Calculated properties

With PBEsol, we obtain for SiWO5 [Amm2] a volume of 11.5 Å³/atom.
Calculations on tetragonal ordered HgS0.5Se0.5 [P-4m2, no. 115] with MACE-MPA-0 (machine-learned potential) yield a volume of 29.1 Å³/atom.
With SevenNet-l3i5 (machine-learned potential), we obtain for hexagonal AlC2GeHf4 [P-6m2, no. 187] a volume of 16.5 Å³/atom.
With PET-OMat-S (machine-learned potential), we obtain for tetragonal BPd5 [I4/mmm, no. 139] a volume of 14.3 Å³/atom.
Calculations on triclinic ordered Sn0.25Ge0.25Si0.5O2 [P1, no. 1] with PBE yield a volume of 16.4 Å³/atom.
Calculations on CaCu5-type Cu5Y [P6/mmm, no. 191] with r2SCAN yield a volume of 14.6 Å³/atom. When it is measured, the volume is 14.81 Å³/atom (diffraction).
Calculations on BN [Fmm2] with r²SCAN+rVV10 yield a volume of 8.9 Å³/atom. Experiment gives BN (F-43m) a volume of 5.91 Å³/atom (diffraction).
With PBE, we obtain for SiC [P3m1] a volume of 10.8 Å³/atom. In experiments on SiC (27-layer polytype, R3m), the volume is 10.34 Å³/atom (diffraction).
Calculations on monoclinic Co2FeMnNi4 [C2/m, no. 12] (-3.6% axial strain in the [001] direction) with MEAM (force field) yield a volume of 11.1 Å³/atom.
With PBEsol, we obtain for tetragonal ordered Ta0.5Nb1.5CN [I4/mmm, no. 139] (-1% (001) biaxial strain) a volume of 10.6 Å³/atom.
Calculations on rhombohedral Hg2S6TeZn5 [R3m, no. 160] with PBE+D3 yield a volume of 22.5 Å³/atom.
Calculations on monoclinic O6Si2Ti [C2, no. 5] with LDA yield a volume of 12.7 Å³/atom.
Calculations on CoNi3Si8 [Pm-3m] with GFN1-xTB (tight binding) yield a volume of 14.5 Å³/atom.
With MACE-MPA-0 (machine-learned potential), we obtain for CaFCl [P4/nmm] a volume of 17.4 Å³/atom. As measured, it has a volume of 17.23 Å³/atom (diffraction).
With PET-OMAD-S (machine-learned potential), we obtain for monoclinic F2HNa3 [C2/m, no. 12] (+0.8% axial strain in the [100] direction) a volume of 12.9 Å³/atom.
With PET-OMAD-S+D3(BJ) (machine-learned potential), we obtain for monoclinic ordered W0.5Mo0.5SSe [Cm, no. 8] (+3.6% axial strain in the [001] direction) a volume of 17.9 Å³/atom.
Calculations on hexagonal tungsten carbide (-1.5% (0001) biaxial strain) with PBE yield a volume of 10.3 Å³/atom. In experiments on unstrained WC (P-6m2), the volume is 10.32 Å³/atom (diffraction).
With PBE, we obtain for Pd5IrGeSi2 [Amm2] (-1.5% biaxial strain in the (010) plane) a volume of 14.8 Å³/atom.
With r2SCAN, we obtain for HfWMo2N4 [P2/m] a volume of 10.4 Å³/atom.
With PBE+D3(BJ), we obtain for orthorhombic Mo2ReS8Ta [Pmm2, no. 25] (+1% (010) biaxial strain) a volume of 17.8 Å³/atom.
Calculations on monoclinic ordered Sn0.75Ge0.25O [Cm, no. 8] with rev-vdW-DF2 yield a volume of 17.1 Å³/atom.
Calculations on Cu2InAlSe4 [I-4] with LDA yield a volume of 22.1 Å³/atom.
Calculations on body-centered cubic niobium metal with PBE yield a volume of 18.2 Å³/atom. Experiment gives it a volume of 18.56 Å³/atom (diffraction).
With PBE, we obtain for CrSnS4 [Cmmm] a volume of 20.8 Å³/atom.
With LDA, we obtain for Lu2O3 [P-3m1] a volume of 11.8 Å³/atom. Measurements on Lu2O3 (I213) find a volume of 13.94 Å³/atom (diffraction).
With PBEsol, we obtain for tetragonal Co9NbTa2 [P4/mmm, no. 123] a volume of 11.6 Å³/atom.
With PET-OMat-S+D3(BJ) (machine-learned potential), we obtain for InGaTe2 [P-6m2] a volume of 32.5 Å³/atom.
With r2SCAN, we obtain for ZnGeN2 [R3m] a volume of 11.5 Å³/atom. As measured, ZnGeN2 (Pna21) has a volume of 11.40 Å³/atom (diffraction).
Calculations on trigonal Ag2O4PbSn [P-3m1, no. 164] (under 4 GPa) with LDA yield a volume of 15.4 Å³/atom.
Calculations on calcium magnesium metasilicate diopside (-1% (001) biaxial strain) with PET-OMat-S (machine-learned potential) yield a volume of 11.2 Å³/atom. Measurements on unstrained CaMgSi2O6 (C2/c) find a volume of 10.98 Å³/atom (diffraction).
With rev-vdW-DF2, we obtain for rhombohedral KAsO2 (potassium arsenite) [R-3m, no. 166] a volume of 14.4 Å³/atom. In the lab, KAsO2 (Pbcm) shows a volume of 18.03 Å³/atom (diffraction).
With optB88-vdW, we obtain for orthorhombic ordered Hf0.5Ti0.5O2 [Pmmn, no. 59] (under 2 GPa) a volume of 10.5 Å³/atom.